{"formula": "HfAu2", "sg": "I4/mmm, #139", "case": "at 8 GPa", "xc": "GGA-PBE", "near-Fermi-level density of states (DOS, window half-width ≈ 0.2 eV) [states/eV per atom]": 0.452, "avg. Fermi velocity vF [10⁵ m/s]": 3.008}
{"formula": "CdZnTe2", "sg": "Cm, #8", "case": "-3% biaxial strain in the (001) plane", "xc": "bond-order (force field)", "ΔE vs. the undeformed cell [meV/atom]": 11.44, "mean in-plane stress σ∥ (positive = tensile) [GPa]": -2.048}
{"formula": "InGaP2", "sg": "Cm, #8", "xc": "r²SCAN", "remark": "doubtful: it includes the strain energy of another functional's geometry", "formation energy from the elements [eV atom⁻¹]": -0.41}
{"formula": "Cd3MgZn2O6", "sg": "P31m, #157", "case": "-1% uniaxial strain along [11-20]", "xc": "GGA-PBEsol", "calculated min. direct gap [eV]": 0.266}
{"formula": "MnTe", "sg": "P63/mmc, #194", "case": "+3% biaxial strain in the (11-20) plane, other dimensions held", "xc": "GGA-PBEsol", "mean nearest-neighbor separation [angstrom]": 2.810, "d_min(Mn–first shell) [angstrom]": 2.810}
{"formula": "WMo2VS8", "sg": "Imm2, #44", "case": "-1.2% biaxial strain in the (010) plane", "xc": "r²SCAN", "near-Fermi-level density of states (DOS, window half-width ≈ 0.4 eV) [states/eV per atom]": 0.238}
{"formula": "Zn8S7Se", "sg": "P3m1", "case": "at 20 GPa", "xc": "GGA-PBEsol", "volumetric strain [%]": -16.14}
{"formula": "SbNb2BiO10", "sg": "Pm", "xc": "GGA-PBEsol", "remark": "doubtful: it includes the strain energy of another functional's geometry", "formation energy from the elements [eV atom⁻¹]": -1.72}
{"formula": "Zr4Al2CN", "sg": "P-3m1, #164", "xc": "vdW-DF-C09", "remark": "doubtful: it includes the strain energy of another functional's geometry", "formation energy from the elements [eV atom⁻¹]": -1.06}
{"formula": "L12 YTl3", "xc": "GGA-PBE", "calculated Eg [eV]": 0.00, "observed": "band gap = 0 eV (L1_2, a metal, no gap)"}
{"formula": "CsKF2", "sg": "R-3m, #166", "xc": "GGA-PBE", "ρ_calc [g/cm³]": 3.628, "mean nearest-neighbor separation [angstrom]": 2.836, "a [angstrom]": 4.067, "unit-cell edge length c [angstrom]": 20.13, "average distance from the K site to its 6 nearest neighbors [angstrom]": 2.782}
{"formula": "HfZr2TiSe8", "sg": "P-4m2, #115", "xc": "MACE-MPA-0 (machine-learned potential)", "volume per atom [Å^3/atom]": 23.6}
{"formula": "MnPTe3", "sg": "C2", "xc": "HSE", "magnetic moment per atom [μ_B/atom]": 0.01}
{"formula": "MnAl", "sg": "Pm-3m", "case": "on the lattice of MnFe", "xc": "revTPSS", "near-Fermi-level density of states (DOS, window half-width ≈ 0.2 eV) [states/eV per atom]": 0.937, "avg. Fermi velocity vF [10⁵ m/s]": 3.112, "spin polarisation of the electronic states near the Fermi level [%]": -83.38, "max. atomic spin moment ms [Bohr magnetons]": 1.723, "observed": "unstrained MnAl (τ, P4/mmm): ordered moment = 1.94 μB (for Mn)"}
{"formula": "zinc-blende AlP", "xc": "PET-MAD-S 1.6 (machine-learned potential)", "remark": "without LO-TO splitting", "maximum zone-center phonon frequency (no LO-TO splitting) [1/cm]": 434, "observed": "zone-centre TO phonon = 54.6 meV (300 K)"}
{"formula": "calcite-type NiCO3", "case": "spins ferromagnetic", "xc": "WC", "calculated Eg [eV]": 0.93}
{"formula": "HfTiTa2Nb2C6", "sg": "P3m1, #156", "case": "+2.4% uniaxial strain along [0001], other dimensions held", "xc": "LDA", "near-Fermi-level density of states (DOS, window half-width ≈ 0.4 eV) [states/eV per atom]": 0.312, "ΔE vs. the undeformed cell [meV/atom]": 10.77, "uniaxial stress (tension positive) [GPa]": 13.05}
{"formula": "PbMgS2", "sg": "R-3m", "xc": "GGA-PBEsol", "calculated Eg [eV]": 0.71}
{"formula": "AgNS2", "sg": "Imm2, #44", "xc": "revTPSS", "calculated Eg [eV]": 0.00}
{"formula": "L12 Ni3Fe", "sg": "Pm-3m", "case": "+2% biaxial strain in the (001) plane, other dimensions held", "xc": "EAM (force field)", "ΔE vs. the undeformed cell [meV/atom]": 8.852, "mean in-plane stress σ∥ (positive = tensile) [GPa]": 6.020}
{"formula": "PbGeSi2O8", "sg": "C2, #5", "xc": "GGA-PBEsol", "formation energy from the elements [eV atom⁻¹]": -1.92}
{"formula": "CoNiAl2", "sg": "Imm2, #44", "xc": "MS2", "remark": "doubtful: it includes the strain energy of another functional's geometry", "formation energy from the elements [eV atom⁻¹]": -0.66}
{"formula": "AgCrP2Se6", "case": "sheet, +3.6% uniaxial strain in its plane, at right angles to a shortest lattice vector", "xc": "LDA", "ionization potential (IP) [eV]": 5.46}
{"formula": "Pb2HfZrO6", "sg": "I4mm", "case": "+2% biaxial strain in the (110) plane, other dimensions held", "xc": "r²SCAN", "mean nearest-neighbor separation [angstrom]": 2.139, "d_min(Hf–first shell) [angstrom]": 1.968, "longest Hf bond length in the first coordination shell [angstrom]": 2.318}
{"formula": "NbNiSi", "sg": "F-43m, #216", "xc": "PET-OMat-S (machine-learned potential)", "remark": "without LO-TO splitting", "maximum zone-center phonon frequency (no LO-TO splitting) [1/cm]": 296}
{"formula": "beta-GaN", "xc": "GGA-PBEsol", "a [angstrom]": 4.498, "ρ_calc [g/cm³]": 6.109, "mean nearest-neighbor separation [angstrom]": 1.948, "observed": "a = 4.5 Å (zincblende, 298 K), density = 6.095 g/cm³ (zincblende)"}
{"formula": "TiMoN2", "sg": "P3m1, #156", "case": "-1.2% biaxial strain in the (0001) plane", "xc": "GGA-PBE", "near-Fermi-level density of states (DOS, window half-width ≈ 0.4 eV) [states/eV per atom]": 0.441, "ΔE vs. the undeformed cell [meV/atom]": 5.219, "mean in-plane stress σ∥ (positive = tensile) [GPa]": -7.028}
{"formula": "Al3BP4", "sg": "P-43m, #215", "xc": "GGA-PBE", "compression modulus [GPa]": 95}
{"formula": "Mg3P2", "sg": "P-3m1, #164", "xc": "PBE+D3", "volume per atom [Å^3/atom]": 19.0, "observed": "Mg3P2 (Pn-3m): volume = 20.75 Å³/atom (diffraction)"}
{"formula": "ZrTa2NbN4", "sg": "P2/m, #10", "xc": "GGA-PBEsol", "a [angstrom]": 5.400, "unit-cell parameter b [angstrom]": 3.118, "unit-cell edge length c [angstrom]": 5.419, "ρ_calc [g/cm³]": 11.62, "mean nearest-neighbor separation [angstrom]": 2.191, "β (conventional cell) [°]": 109.4}
{"formula": "GaS", "case": "sheet, -0.5% uniaxial strain in its plane, at right angles to a shortest lattice vector", "xc": "RPBE", "remark": "without LO-TO splitting", "maximum zone-center phonon frequency (no LO-TO splitting) [1/cm]": 347}
{"formula": "Sr2ZrTiO6", "sg": "P4/mbm", "xc": "RPBE", "remark": "doubtful: it includes the strain energy of another functional's geometry", "relative energy vs. I4/m ordering [meV/atom]": 2.385}